Simulation summary

Compound & Symmetry & Method & Cell volume per atom [Å³ per atom] & expt. \\
\hline
orthorhombic tridymite (SiO$_2$) & C222$_1$, #20 & BKS (force field) & 14.8 & volume = 15.08 Å³/atom (diffraction) \\
CdO & Fm-3m & rVV10 & 13.7 & volume = 12.94 Å³/atom (diffraction) \\